crystal & symmetry & case & experiment & method & remark & volume [Å³ per atom] \\
\hline
CaPt2SiGe & I4mm & - & - & r²SCAN & - & 18 \\
Na2SiSeO6 & R3 & +2.25% biaxial strain in the (11-20) plane & - & GGA-PBEsol & - & 11 \\
monoclinic WInO4 & No. 12 & - & - & GGA-PBEsol & - & 12 \\
tetragonal In2S2Se & No. 109 & - & - & PET-OMAD-S (machine-learned potential) & - & 30 \\
tetragonal TaAg3Zn2 & No. 123 & - & - & r²SCAN+SOC & - & 16 \\
orthorhombic Zr3Ru & No. 71 & - & - & optB88-vdW & - & 20 \\
CsAg2F3 & Immm & - & - & r²SCAN+D3(BJ)-ATM+SOC & - & 19 \\
hexagonal VSe & No. 194 & - & volume = 16.59 Å³/atom (diffraction) & GGA-PBEsol & not the ground state & 17 \\
monoclinic CaNbSbO6 & No. 8 & - & - & optPBE-vdW & - & 14 \\
monoclinic Ga5Al3Sb7As & No. 6 & - & - & GGA-PBEsol & - & 28 \\
orthorhombic Mg3Hf3Ir3InGa2 & No. 44 & - & - & r²SCAN & - & 17 \\
orthorhombic NbRuIrCo & No. 47 & - & - & PET-OMat-S (machine-learned potential) & - & 14 \\
orthorhombic Ta3V3Se4 & No. 38 & - & - & r²SCAN+rVV10 & - & 18 \\
Nb2Ti3Mn & R-3m & - & - & SevenNet-l3i5 (machine-learned potential) & doubtful: it relaxed to a cell whose proportions differ from the given one's by over 8% & 16 \\
hexagonal Mo2AuC & No. 194 & - & - & r²SCAN & - & 14 \\
trigonal Ti2CN4 & No. 164 & - & - & HSE & - & 10 \\
tetragonal ZrNiGe & No. 129 & - & - & OFR2 & - & 16 \\
rhombohedral Be3MgS2Se2 & No. 160 & - & - & SevenNet-l3i5 (machine-learned potential) & - & 18 \\
triclinic Sn4Ge2Si3C3 & No. 1 & - & - & r²SCAN & - & 20 \\
rhombohedral HgZnO2 & No. 160 & - & - & r²SCAN+D3(BJ)-ATM & - & 14 \\
ZnPt2In & Pmm2 & - & - & AM05 & - & 16 \\
trigonal InGaP2 & No. 156 & 0.5 GPa & - & DFT-LDA & - & 22 \\
TiMo7 & P4/mmm & -3% biaxial strain in the (001) plane & - & r²SCAN & - & 15 \\
tetragonal Rh2PtAl3 & No. 123 & - & - & PET-OMAD-S (machine-learned potential) & - & 13 \\
rhombohedral CaLa2SnO6 & No. 146 & - & - & GGA-PBEsol & - & 14 \\
monoclinic Cd3ZnS3Te & No. 6 & (010) biaxial strain, ε = -0.5% & - & HSE & - & 26 \\
WPt & Pmma & - & - & MS-PBEl & - & 15 \\
tetragonal Hf2CB & No. 129 & - & - & SevenNet-0 (machine-learned potential) & - & 13 \\
trigonal HfSi4C5 & No. 156 & - & - & r²SCAN & - & 11 \\
tetragonal Ru5Co & No. 123 & - & - & PET-OMat-S (machine-learned potential) & - & 13 \\
ceria (CeO2) & No. 225 & uniaxial [001] strain of +1.5% & unstrained CeO2 (Fm-3m): volume = 13.19 Å³/atom (295 K, diffraction) & r²SCAN & - & 13 \\
Dy2AsO2 & I4/mmm & - & - & SevenNet-l3i5 (machine-learned potential) & - & 18 \\